First-principles data

[r2SCAN+U] Sr2ZnCoO4 (space group P21/m): formation energy = -2.28 eV/atom
[DFT-r2SCAN] thallium molybdenum oxide Tl₂MoO₆ (space group #15): formation energy = -1.29 eV/atom
[DFT-r2SCAN] lanthanum copper oxide La₃CuO₅ (space group #156): formation energy = -3.13 eV/atom
[r2SCAN+rVV10] bismuth iridium oxide Bi₂IrO₅ (space group #7): formation energy = -1.13 eV/atom
[DFT-r2SCAN] Ba2V3MoAs4 (space group P4/nmm): formation energy = -0.82 eV/atom
[r2SCAN+rVV10] IrTeF₇ (space group #13): formation energy = -1.84 eV/atom
[DFT-r2SCAN] Mn-Pd compound Mn₂Pd (space group #63): formation energy = -0.24 eV/atom
[DFT-r2SCAN] CaMn2Ge2H (space group P4/mmm): formation energy = -0.44 eV/atom
[r2SCAN+U+rVV10] Co2ClF3 (space group P2/m): formation energy = -1.99 eV/atom
[DFT-r2SCAN] Li5Al2CrNb2O10 (space group R-3m): formation energy = -2.71 eV/atom
[DFT-r2SCAN] Ba12Zn7N6 (space group P-3), no spin: formation energy = -0.49 eV/atom
[r2SCAN+rVV10] RhSb3 (space group Im-3), no spin: formation energy = -0.44 eV/atom [measured: RhSb3 (Im-3): formation enthalpy = -140 kJ/mol (give or take 0.022, by direct synthesis calorimetry)]
[r2SCAN+U] Mn(SO4)F (space group C2/c): formation energy = -1.89 eV/atom
[r2SCAN+rVV10] GaHg₅P₂O (space group #33): formation energy = -0.39 eV/atom
[DFT-r2SCAN] Be₃P₂ (triberyllium diphosphide) (space group #141): formation energy = -0.33 eV/atom
[DFT-r2SCAN] palladium telluride Pd₁₃Te₂ (space group #2): formation energy = -0.15 eV/atom
[r2SCAN+U] VMoSiO5 (space group C2/c): formation energy = -2.58 eV/atom
[DFT-r2SCAN] Mg-Ru compound MgRu (space group #194): formation energy = 0.11 eV/atom
[DFT-r2SCAN] Si₂BAs (space group #122): formation energy = -0.10 eV/atom
[DFT-r2SCAN] NaCl-type silver monoiodide: formation energy = -0.27 eV/atom [measured: AgI (P63mc): formation enthalpy = -62 kJ/mol, or -0.32 eV per atom (at 298 K, from a thermochemical table)]
[DFT-r2SCAN] tantalum vanadium carbide TaV₂C₂ (space group #70): formation energy = -0.58 eV/atom
[DFT-r2SCAN] Ag3ZnO2 (space group P-3m1): formation energy = -0.55 eV/atom
[r2SCAN+rVV10] gallium tin tantalum oxide GaSnTaO₆ (space group #149): formation energy = -2.40 eV/atom
[DFT-r2SCAN] Co3Pd2Cu4H5 (space group I4/mmm): formation energy = 0.04 eV/atom